In experiments on unstrained CeSb (field-aligned paramagnetic phase above the 1/3 plateau, Fm-3m), the saturation moment per atom is 1 μB (single crystal, SQUID magnetometry). We ran DFT (PBEsol) on rock-salt CeSb (+2% biaxial strain in the (001) plane, other dimensions held) and found that its net moment is 0.4 μB per atom.
We ran DFT (PBE) on Y$_6$CoBr$_{10}$ (P-1) and found that its net moment is 0.1 μB per atom.